First-principles data

K2CdThTe4 in P2/m
functional: MS0
computed minimum direct band gap: 1.399 eV

BiSeBr in P63mc, +0.75% biaxial strain in the (0001) plane
functional: RS-DDH+SOC
computed minimum direct band gap: 1.182 eV
experiment: BiSeBr (Pnma): smallest direct gap = 1.54 eV (film, room-temperature photoluminescence peak)

Ba$_3$SeTe$_2$ in Immm, #71
functional: DD-PBE0+SOC
computed minimum direct band gap: 2.856 eV

Föppl-structure lithium peroxide, biaxial ε$_∥$ = -0.8%, (0001) plane
functional: hybrid DFT (HSE06)
computed minimum direct band gap: 4.235 eV
experiment: unstrained LiO (P63/mmc): optical gap = 3.0 eV (powder, 295 K, UV/Vis diffuse reflectance)

ZnCdO2 in I-42d, at 12 GPa
functional: evGW0@r²SCAN
computed minimum direct band gap: 1.358 eV

Li2MgZnH6 in R3, at 3 GPa
functional: hybrid DFT (HSE06)
computed minimum direct band gap: 4.099 eV

MgPb$_7$SSe$_7$ in P3m1, #156
functional: M05-2X
remark: doubtful: the cells may differ in a second way, such as a distortion that only some of them made, so their differences needn't come from the stated change
computed minimum direct band gap: 4.032 eV

tetragonal silicon disulfide in I$\bar{4}$2d, #122
functional: HSE12
computed minimum direct band gap: 4.665 eV